DFT results

We ran HSE06+D3 on CuSO$_4$·5H$_2$O in P$\bar{1}$, #2 and found that its unit-cell parameter a is 5.935 Å, its lattice parameter b is 6.005 Å, its c-axis length is 10.710 Å, its α is 77.37 degrees, its lattice parameter β is 82.54 degrees and its unit-cell parameter γ is 72.74 degrees. Experimentally, it has a = 5.968, b = 6.096, c = 10.637 Å (single crystal, 100 K, single-crystal X-ray diffraction, on the paper's own axes).

We ran r2SCAN on monoclinic Ni$_3$Ta and found that its E$_{form}$ is -0.34 eV/atom.

When AlNb$_4$C$_3$ in P6$_3$/mmc, #194 is calculated with B3LYP, the isotropic modulus of rigidity is 150 GPa, the Young's modulus of a randomly oriented polycrystal is 366 GPa, the aggregate Poisson's ratio is 0.221, the C11 is 436 GPa, the C12 is 118 GPa and the C13 is 132 GPa. In the lab, it shows a shear modulus of 127 GPa, a Young's modulus of 306 GPa and a Poisson's ratio of 0.2 (413 MAX phase).

We ran RPBE on rock-salt strontium oxide in Fm$\bar{3}$m, #225 and found that its E$_{form}$ is -2.54 eV/atom. Experiment gives SrO (Fm-3m) a formation enthalpy of -590.4 kJ/mol (298 K).

When cubic perovskite potassium zinc fluoride is calculated with BEEF-vdW, the E$_{form}$ is -2.68 eV/atom.

When epsilon-SnCu$_3$ in Cmcm, #63 is calculated with LAK, the unit-cell parameter a is 5.607 Å, the lattice parameter b is 48.832 Å and the c-axis length is 4.379 Å. In the lab, it shows a = 5.521, b = 47.781, c = 4.334 Å (293 K, diffraction, on the paper's own axes).

We ran revPBE+D3 on alpha-tungsten hexachloride and found that its cell volume per atom is 25.2 A^3/atom. As measured, WCl6 (R-3) has a volume of 25.50 Å³/atom (diffraction).

We ran BEEF-vdW on AlNiY in P$\bar{6}$2m, #189 and found that its E$_{form}$ is -0.62 eV/atom.

When 2-manganese tetraphosphide is calculated with vdW-DF-cx, the spin contribution to the Mn magnetic moment is 0.00 Bohr magnetons.

We ran HSE06 on CrB-type ScSi in Cmcm and found that its cell volume per atom is 18.0 A^3/atom.

We ran HSE06 on NbI5 in P-1 and found that its calculated lowest direct bandgap is 1.79 eV.

When chalcopyrite-type zinc tin antimonide is calculated with revPBE+D3, the unit-cell parameter a is 6.258 Å and the c-axis length is 12.585 Å. When it is measured, a = 6.284, c = 12.556 Å (295 K, powder XRD).

When matlockite-type lead fluorobromide is calculated with r2SCAN, the E$_{form}$ is -1.86 eV/atom.

We ran r2SCAN on 1T-germanium diiodide and found that its unit-cell parameter a is 4.267 Å and its c-axis length is 7.169 Å. Experimentally, it has a = 4.249, c = 6.833 Å (hexagonal, single crystal).

We ran HSEsol on ThCr2Si2-type Pd$_2$LaAs$_2$ and found that its θ$_{Debye}$ is 302 K. In the lab, it shows a Debye temperature of 261 K (ThCr2Si2 type, collapsed tetragonal, calorimetric).

When NaCl-type rubidium iodide is calculated with PBE+D3, the cell volume per atom is 49.1 A^3/atom. In experiments on it, the volume is 49.21 Å³/atom (diffraction).

When sodium trititanate (Na$_2$Ti$_3$O$_7$) in P2$_1$/m, #11 is calculated with rev-vdW-DF2, the calculated lowest direct bandgap is 3.12 eV. Experimentally, it has an optical gap of 3.7 eV (pristine, undoped, UV-vis diffuse reflectance).

We ran PBE0 on yttrium scandium aluminum garnet (Y$_3$Sc$_2$Al$_3$O$_{12}$) in Ia$\bar{3}$d, #230 and found that its unit-cell parameter a is 12.320 Å. Experimentally, it has a = 12.271 Å (garnet).

We ran r2SCAN on hexagonal chromium monohydride in P6$_3$/mmc, #194 (remark: in its own antiferromagnetic order) and found that its magnetic moment is 0.00 μB per atom.

When magnesium bromide (MgBr$_2$) in P$\bar{3}$m1, #164 is calculated with PBE0, the E$_{form}$ is -1.67 eV/atom. Experiment gives it a formation enthalpy of -524.3 kJ/mol (hexagonal, 298 K).

When terbium tetraboride (TbB$_4$) in P4/mbm, #127 is calculated with rev-vdW-DF2, the C33 is 441 GPa, the C44 is 117 GPa and the C66 is 134 GPa.

We ran PBE+D3 on Co3O4 in Fd-3m (remark: D3 may have made this false) and found that its cell volume per atom is 9.3 A^3/atom. Experiment gives Co3O4 (Fd-3m) a volume of 9.43 Å³/atom (301 K, diffraction).

When rock-salt gadolinium nitride is calculated with RPBE, the E$_{form}$ is -1.39 eV/atom. Measurements on it find a formation enthalpy of -331 kJ/mol (rock salt).

When spinel zinc thiochromite is calculated with HSEsol, the E$_{form}$ is -1.10 eV/atom.

We ran vdW-DF3-opt2 on strontium germanate (SrGeO$_3$) in Pm$\bar{3}$m, #221 and found that its E$_{form}$ is -2.42 eV/atom.

We ran vdW-DF-cx on AsI3 in R-3 (remark: it relaxed far from the starting structure) and found that its cell volume per atom is 36.0 A^3/atom. In the lab, it shows a volume of 40.19 Å³/atom (diffraction).

We ran revPBE on monoclinic gallium telluride (remark: it relaxed far from the starting structure; the highest of several in any direction) and found that its wavenumber of the LO mode at the zone centre is 256 1/cm.

We ran LAK on zircon-type ytterbium orthovanadate and found that its spin contribution to the Yb magnetic moment is 0.97 Bohr magnetons.

When InBiBa$_2$S$_5$ in Cmc2$_1$, #36 is calculated with revPBE, the unit-cell parameter a is 4.233 Å, the lattice parameter b is 18.816 Å and the c-axis length is 13.162 Å. Measurements on it find a = 4.253, b = 18.252, c = 12.685 Å (293 K, diffraction, on the paper's own axes).

When NaBaP3O9 in P212121 is calculated with HSE06, the cell volume per atom is 14.4 A^3/atom. Experimentally, it has a volume of 14.02 Å³/atom (diffraction).

When Co2SiO4 in Pnma is calculated with B3LYP, the calculated lowest direct bandgap is 4.05 eV.

We ran HSE06 on In$_4$P$_6$S$_{18}$ in P2$_1$/c, #14 and found that its cell volume per atom is 25.4 A^3/atom. When it is measured, the volume is 22.39 Å³/atom (diffraction).